{"compound": "AuVZr₂N", "space_group": "P4/mmm, No. 123", "method": "PBEsol+DMFT", "largest screened d-shell local moment in the paramagnetic phase [μ_B]": 0.720, "largest instantaneous d-shell magnetic moment [μ_B]": 1.953, "QP mass enhancement": 1.429}
{"compound": "magnesium monosulfide (MgS)", "space_group": "P4₂/mnm, No. 136", "system": "at a pressure of 4 GPa", "method": "optB88-vdW", "cell volume per atom [Å3/atom]": 22, "experiment": "MgS (Fm-3m) at ambient pressure: volume = 17.61 Å³/atom (diffraction)"}